Compound; Space group; Case; experiment; Theory; Remark; Result
KRhCl6; R-3; -; -; r²SCAN; -; average volume per atom 23.9 A^3/atom
In4SiS3; Fmmm; -; -; DFT-LDA; -; density of states N(E) averaged over approximately EF ± 0.4 eV 0.258 states/eV per atom
V11Co; Immm; -; -; HSE; -; E_form -0.03 eV/atom
In2TeSe; P-6m2; P-6m2 configuration, 0% heteroatomic pairs; -; DFT-LDA; doubtful: it includes the strain energy of another functional's geometry; total energy with respect to the P-6m2 configuration with 33% unlike-atom pairs -0.083 meV atom⁻¹
MgAlInSnO6; R3; -; -; GGA-PBEsol; -; calculated band-gap energy 2.52 eV
HfSnPt2S8; C2/c; -; -; LAK; -; calculated band-gap energy 1.29 eV
Mn3Sn; Pm-3m; -; Mn3Sn (hexagonal kagome, antiferromagnetic, P63/mmc): bulk modulus = 64.5 GPa (single crystal, 300 K, resonant ultrasound spectroscopy); r²SCAN; not the ground state; bulk modulus 60 GPa
vacancy-ordered double perovskite Rb2TeBr6; Fm-3m; -; optical gap = 2.0 eV (300 K, diffuse reflectance); vdW-DF-cx; -; calculated band-gap energy 1.73 eV
Nb2MoIr3Co6; Pmmm; under biaxial strain of -2.4% in the (001) plane; -; PET-OMat-S (machine-learned potential); -; "strain energy 19.37 meV atom⁻¹; average in-plane stress (tensile positive) -10.55 GPa"
Si4H8N2S2; C2/c; -; -; rVV10; -; me* 1.09 m_0
CoCu11; C2/m; +4.5% biaxial strain parallel to (010), zero out-of-plane strain; -; GGA-PBEsol; -; "density of states N(E) averaged over approximately EF ± 0.4 eV 0.558 states/eV per atom; spin polarisation near the Fermi level -39.48 %; highest spin magnetic moment among all atomic sites 1.423 μB; strain energy 48.69 meV atom⁻¹; average in-plane stress (tensile positive) 13.66 GPa"
InAl3As4; Pc; -; -; r²SCAN; -; average volume per atom 24.1 A^3/atom
Hf3Zr3PtSb2; P-62m; under biaxial strain of -1% in the (0001) plane; -; GGA-PBEsol; -; average volume per atom 20.8 A^3/atom
Ag9Cu; P4/m; +1.5% biaxial strain in the (100) plane; -; r²SCAN; -; average volume per atom 16.9 A^3/atom
PbMoF6; P312; -; -; HSE; -; calculated band-gap energy 2.08 eV
Ru2NiAgAl6; Amm2; -; -; r²SCAN; -; "a-axis length 4.421 angstrom; unit cell dimension b 4.424 angstrom; c 14.15 angstrom; calculated density 6.370 g cm⁻³; mean nearest-neighbour distance 2.555 angstrom"
VSn2PtS8; P2/m; -; -; vdW-DF-cx; -; "density of states N(E) averaged over approximately EF ± 0.4 eV 0.301 states/eV per atom; spin polarisation near the Fermi level 57.16 %; highest spin magnetic moment among all atomic sites 1.221 μB"
Ca4Ag3Ge; R-3m; -1.6% strain applied along the [11-20] axis; -; SevenNet-l3i5 (machine-learned potential); -; "strain energy 1.022 meV atom⁻¹; uniaxial stress (tension positive) -0.805 GPa"
Pb5Bi2OSe; P4/mmm; in the Ba5Bi2OSe lattice; -; HSE; -; calculated band-gap energy 0.00 eV
TaRu2P2; P-3m1; -; -; RPA@r²SCAN; -; E_form -0.51 eV/atom
Mg2Cd5STe6; Cm; -2% uniaxial strain along [010]; -; GGA-PBEsol; -; me* 0.10 m_0
CoCu; C2; -; -; SevenNet-0 (machine-learned potential); -; lowest q = 0 optical phonon frequency ν_opt (minus sign if imaginary) 103.5 cm^-1
Co3Ag2Cu2; Cm; -; -; MVS; -; net magnetic moment μ 0.80 Bohr magnetons per atom
Co3Cu; P-6m2; -; -; PET-OMat-S (machine-learned potential); -; "isotropic shear modulus μ (Hill approximation) 76.36 GPa; Hill-averaged Young's modulus 199.5 GPa; second-order elastic constant C11 294.6 GPa; second-order elastic constant C12 138.7 GPa; second-order elastic constant C13 91.89 GPa; second-order elastic constant C33 313.3 GPa"
TaMo2Se6; Cm; -; -; DFT-LDA; -; density of states N(E) averaged over approximately EF ± 0.2 eV 0.399 states/eV per atom
C10H12N2O8S2; P-1; -; -; HISS; doubtful; me* 4.56 m_0
Hf2VIn; P4/mmm; -; -; N12; -; "density of states N(E) averaged over approximately EF ± 0.2 eV 1.059 states/eV per atom; average Fermi velocity 2.881 10⁵ m/s; isotropic shear modulus μ (Hill approximation) 53.46 GPa; Hill-averaged Young's modulus 139.8 GPa; second-order elastic constant C11 170.7 GPa; second-order elastic constant C12 104.2 GPa"
C7H8N4Te; P21; at 3 GPa; -; BEEF-vdW; -; me* 3.22 m_0
MoCo2Ni; P4/mmm; -; -; GGA-PBEsol; -; bulk modulus 280 GPa
CrWB8; Pmn2_1; under 4 GPa pressure; -; r²SCAN; -; density of states N(E) averaged over approximately EF ± 0.4 eV 0.106 states/eV per atom
Ag2SbGaSe4; C2; -; -; HSE; -; calculated band-gap energy 1.39 eV
PuCoC2; Amm2; +2.25% biaxial strain in the (001) plane; -; vdW-DF2; -; net magnetic moment μ 1.24 Bohr magnetons per atom